DFT results

* SbNbSe4 (P2/m), sheet, 1 layer: optB88-vdW (remark: doubtful: it includes the strain energy of another functional's geometry) formation energy -0.42 eV per atom
* MnP-type platinum monogermanide (Pnma): PBEsol formation energy -0.52 eV per atom; vs observed: formation enthalpy = -91 kJ/mol (by direct synthesis calorimetry)
* InGa2Bi3 (P3m1): WC (remark: doubtful: it includes the strain energy of another functional's geometry) formation energy 0.06 eV per atom
* HgZnSeTe (P3m1): rSCAN (remark: doubtful: it includes the strain energy of another functional's geometry) formation energy -0.45 eV per atom
* BaCdOSe (Pm): MACE-MPA-0 (machine-learned potential) formation energy -1.58 eV per atom
* Sr2PH (P3m1): PBEsol formation energy -0.79 eV per atom
* silver tetrachloroaluminate (C2/m), free-standing 2D crystal, 1 layer: PBE+D3(BJ) formation energy -1.16 eV per atom
* K<sub>4</sub>SbP<sub>2</sub> (Cmcm): PET-MAD-S 1.6 (machine-learned potential) formation energy -0.50 eV per atom